Calculated properties

MnHfO₄ (#13), pH: 0.5; a Pourbaix diagram (r2SCAN+U, with tabulated energies of ions and oxides); maximum Pourbaix decomposition energy at pH 0.5 from 1.23 to 1.8 V: 0.17 eV per atom; maximum fraction of atoms other than O and H dissolved or released as gas at pH 0.5 between 1.23 and 1.8 V: 50 %; PBR based on oxygen-containing solid products at the largest decomposition driving force (pH 0.5, 1.23 to 1.8 V): 0.6